## MoCu2Ni in P4/mmm
PBEsol results
volume: 12.3 Å³ per atom

## TaIrSi in F-43m
PET-MAD-S 1.6 (machine-learned potential) results
volume: 17.4 Å³ per atom
lab value: TaIrSi (Pnma): volume 14.64 Å³/atom (diffraction)